{"formula": "rhombohedral K4BePAs", "sg": "R3m", "case": "applied [1-100]–[0001] shear of +1.12%", "xc": "DFT (PBE)", "computed smallest direct gap [eV]": 1.019}
{"formula": "Mg5Cd2O7", "sg": "R-3m", "xc": "DFT (PBEsol)", "electron effective mass [electron masses]": 0.31}
{"formula": "trigonal GaAl2N3", "sg": "P3m1", "experiment": "GaAl2N3 (alloy, P63mc): band gap = 4.87 eV (film, optical transmittance and reflectance)", "xc": "HSE06@PBE", "computed band gap [eV]": 4.08}
{"formula": "orthorhombic SnGe2SiO8", "sg": "Pmmm", "case": "-2% strain applied along the [010] axis", "xc": "DFT (PBE)", "volume [Å³ per atom]": 9.9}
{"formula": "MnFeSb", "sg": "P-62m", "case": "on the lattice of MnFeAs", "xc": "DFT-LDA", "computed band gap [eV]": 0.00}
{"formula": "monoclinic EuSrO2", "sg": "P2/m", "case": "+3.6% [001] uniaxial strain, lateral dimensions fixed", "xc": "DFT (PBE)", "density of states within about 0.4 eV of the Fermi level [states/eV per atom]": 0.540, "spin polarisation near the Fermi level [%]": 81.99, "largest spin moment on one atom [μB]": 6.612, "energy relative to the unstrained cell [meV/atom]": 10.73, "uniaxial stress, positive in tension [GPa]": 5.626}
{"formula": "CdSn2O5", "sg": "Cmcm", "case": "-1.5% biaxial strain in the (001) plane", "xc": "PBE0", "computed band gap [eV]": 2.65}
{"formula": "rhombohedral Ga4AlPAs4", "sg": "R3m", "case": "biaxial ε_∥ = +2%, (0001) plane", "xc": "DFT (PBEsol)", "lattice constant a [Å]": 4.054, "lattice constant c [Å]": 48.24, "density [g/cm³]": 4.620, "mean distance to the nearest neighbour [Å]": 2.436, "shortest distance from P to its first shell of neighbours [Å]": 2.361, "longest distance from P to its first shell of neighbours [Å]": 2.444}
{"formula": "orthorhombic TiNiGeSi", "sg": "Pmn2_1", "xc": "PET-OMat-S (machine-learned potential)", "shear modulus (Hill average) [GPa]": 47.73, "Young's modulus (Hill average) [GPa]": 127.8}
{"formula": "tetragonal MnZn3", "sg": "P4/mmm", "experiment": "MnZn3 (α): ordered moment = 2.5 μB (for Mn, neutron diffraction)", "xc": "DFT (PBE)", "density of states within about 0.4 eV of the Fermi level [states/eV per atom]": 0.429, "largest spin moment on one atom [μB]": 2.792}
{"formula": "rhombohedral Mg2CdZn2O5", "sg": "R3m", "xc": "DFT (PBE)", "lattice constant a [Å]": 3.323, "lattice constant c [Å]": 41.23, "density [g/cm³]": 4.698, "mean distance to the nearest neighbour [Å]": 2.007}
{"formula": "orthorhombic HfSiO4 (hafnium orthosilicate)", "sg": "Cmmm", "xc": "PET-OMat-S (machine-learned potential)", "lowest optical phonon at the zone centre (negative if imaginary) [cm⁻¹]": 144.8}